We ran MACE-MPA-0 (machine-learned potential) on CoNi2 in Cmcm (remark: without LO-TO splitting) and found that its highest Γ-point phonon frequency is 258 cm-1. We ran SevenNet-0 (machine-learned potential) on Sc₃CdIr₄Rh₄Al₄ in P4̄3m, no. 215 (remark: without LO-TO splitting) and found that its highest Γ-point phonon frequency is 304 cm-1. We ran SevenNet-0 (machine-learned potential) on Ga₃Se₂ in R3̄m, no. 166 (remark: doubtful: it relaxed to a cell whose proportions differ from the given one's by over 8%; without LO-TO splitting) and found that its highest Γ-point phonon frequency is 176 cm-1. When HgSnAs in C2, no. 5 is calculated with PET-OMat-S (machine-learned potential) (remark: without LO-TO splitting), the highest Γ-point phonon frequency is 222 cm-1. We ran HSE12s on Ti2TaMoNi2 in P4mm (remark: without LO-TO splitting) and found that its highest Γ-point phonon frequency is 267 cm-1. We ran SevenNet-l3i5+D3(BJ) (machine-learned potential) on C₄F₆ in R3̄m, no. 166 (+2% biaxial strain in the (0001) plane) (remark: without LO-TO splitting) and found that its highest Γ-point phonon frequency is 2074 cm-1. We ran SevenNet-l3i5 (machine-learned potential) on PtNi₂Al₄ in R3̄m, no. 166 (remark: without LO-TO splitting) and found that its highest Γ-point phonon frequency is 332 cm-1. We ran r²SCAN+D3(BJ) on OsO₂F₄ in P6₁, no. 169 (remark: without LO-TO splitting) and found that its highest Γ-point phonon frequency is 1022 cm-1. We ran MACE-MPA-0 (machine-learned potential) on Pb₃Sn₂HgTe₆ in C2/m, no. 12 (remark: without LO-TO splitting) and found that its highest Γ-point phonon frequency is 103 cm-1. When Co₂FePtNi₂ in P4mm, no. 99 is calculated with MACE-MPA-0 (machine-learned potential) (remark: without LO-TO splitting), the highest Γ-point phonon frequency is 235 cm-1. When Sr3WO6 in Fm-3m is calculated with PET-MAD-S 1.6 (machine-learned potential) (remark: without LO-TO splitting), the highest Γ-point phonon frequency is 885 cm-1. When Ca2ScBiO6 in R-3 is calculated with MACE-MPA-0 (machine-learned potential) (remark: without LO-TO splitting), the highest Γ-point phonon frequency is 662 cm-1. When InGa3As2Sb2 in Pmm2 is calculated with PET-OMat-S (machine-learned potential) (remark: without LO-TO splitting), the highest Γ-point phonon frequency is 225 cm-1. We ran SevenNet-l3i5 (machine-learned potential) on Ta₅CuAl₄ in P4/mmm, no. 123 (remark: without LO-TO splitting) and found that its highest Γ-point phonon frequency is 327 cm-1. When SnGe₂SeTe₂ in P3̄m1, no. 164 is calculated with PET-MAD-S 1.6 (machine-learned potential) (remark: without LO-TO splitting), the highest Γ-point phonon frequency is 154 cm-1. We ran HSE06 on Y₃Cu₄Al₂ in C2/m, no. 12 (remark: without LO-TO splitting) and found that its highest Γ-point phonon frequency is 301 cm-1. We ran PET-OMAD-S+D3(BJ) (machine-learned potential) on C₁₀H₆O₆ in C2/c, no. 15 (at 1 GPa) (remark: without LO-TO splitting) and found that its highest Γ-point phonon frequency is 3209 cm-1. When Fe2Co3MnNi2 in Cmmm is calculated with PBEsol (remark: not the ground state; without LO-TO splitting), the highest Γ-point phonon frequency is 298 cm-1. When W₂Fe₆SiGe₃ in I4mm, no. 107 is calculated with MACE-MPA-0 (machine-learned potential) (remark: without LO-TO splitting), the highest Γ-point phonon frequency is 288 cm-1. When GdCoSn₂ in Cmmm, no. 65 is calculated with MACE-MPA-0 (machine-learned potential) (remark: without LO-TO splitting), the highest Γ-point phonon frequency is 271 cm-1. We ran PBEsol on AgRhSi₂ in P2₁/m, no. 11 (remark: without LO-TO splitting) and found that its highest Γ-point phonon frequency is 440 cm-1. When TiRhPtCu in Pmmm is calculated with PBEsol (remark: without LO-TO splitting), the highest Γ-point phonon frequency is 236 cm-1. We ran PET-OMat-S (machine-learned potential) on Pd₅Ni in C2/m, no. 12 (remark: without LO-TO splitting) and found that its highest Γ-point phonon frequency is 225 cm-1. We ran rVV10 on phenanthrene (C₁₄H₁₀) (remark: without LO-TO splitting) and found that its highest Γ-point phonon frequency is 3129 cm-1. Experimentally, it has a highest zone-centre phonon of 3088 cm⁻¹ (295 K, Raman scattering).